First-principles data

PBE gives Fe2Co4CdSi (R-3m) a computed bandgap of 0.00 eV.
HSE06 predicts that a 2D sheet of ScFeCl6 (+1% in-plane biaxial strain) has a computed bandgap of 3.14 eV.
revPBE gives sodium plumbite (Na2PbO2) (C2/c, no. 15) (lattice parameters set to Ag2PbO2 values) a computed bandgap of 1.75 eV.
revTPSS predicts that Cu3SbSe4 (R3m, no. 160) has a computed bandgap of 0.00 eV. Measurements on Cu3SbSe4 (I-42m) find a band gap of 0.31 eV.
PBEsol predicts that B4P3N (P-43m, no. 215) has a computed bandgap of 0.47 eV.
LDA predicts that CsRbW4N12 (F-43m) has a computed bandgap of 0.00 eV.
HSE06@PBE gives chalcopyrite AgGaSe2 (I-42d) a computed bandgap of 1.27 eV. Measurements on it find a band gap of 1.83 eV.
PBEsol predicts that Si2GeO6 (C222) (-0.8% biaxial strain in the (001) plane) has a computed bandgap of 4.59 eV.
WC gives 15R-zinc sulphide (starting from R3m structure 2) a computed bandgap of 2.01 eV. In the lab, ZnS (sphalerite, F-43m) shows a band gap of 3.6 eV (at Γ).
PBE0@PBE predicts that SnSi7C8 (Cm, no. 8) has a computed bandgap of 3.19 eV.
GW (G0W0@LDA) gives rutile GeO2 (P42/mnm) a computed bandgap of 3.69 eV. As measured, it has a band gap of 4.68 eV (rutile, 10 K, optical absorption).
r2SCAN+rVV10 gives YSc4N5 (I4/mmm) a computed bandgap of 0.30 eV.
rev-vdW-DF2 predicts that AlBN2 (P-6m2) has a computed bandgap of 2.34 eV.
r2SCAN+rVV10 predicts that In2PBr (Pmn2_1, no. 31) ([100] axis strained by +3%, remaining dimensions unchanged) (remark: doubtful: the k-points may have missed a band edge, or a crossing of bands) has a computed bandgap of 0.51 eV.
LDA gives dwornikite (H2NiSO5) (uniaxial strain ∥ [001]: +2%) a computed bandgap of 0.82 eV.
PBE gives RhCu (Cmmm, no. 65) a computed bandgap of 0.00 eV.
GW (G0W0@PBE) predicts that Al2CS (P3m1, no. 156) (-2.4% (11-20) biaxial strain) has a computed bandgap of 2.35 eV.
LAK gives Pb2Sn2O5Te (I422, no. 97) (at 2 gigapascals) a computed bandgap of 0.00 eV.
PBEsol predicts that Hf2Ti5N7 (Immm, no. 71) (-1.2% (001) biaxial strain) has a computed bandgap of 0.00 eV.
HSE06 gives titanium dioxide (TiO2) (P3_221, no. 154) (lattice parameters set to GeO2 values) a computed bandgap of 5.21 eV. In experiments on unstrained TiO2 (anatase, I41/amd), the band gap is 3.2 eV (bulk).
LDA predicts that Zn3InScO6 (R3m, no. 160) (lattice parameters set to Zn3InAlO6 values) has a computed bandgap of 1.74 eV.
PBEsol gives Mg2ZnO3 (I4/mmm, no. 139) (under +4.5% shear between [001] and [110]) a computed bandgap of 2.31 eV.
HSE06@PBE gives Ru2GeSi (P21) (remark: doubtful: the k-points may have missed a band edge, or a crossing of bands) a computed bandgap of 0.33 eV. When RuSi0.5Ge0.5 (alloy, P213) is measured, the band gap is 0.2 eV (electrical transport).
HSE06@PBE gives YInGaN3 (C2/m) a computed bandgap of 1.54 eV.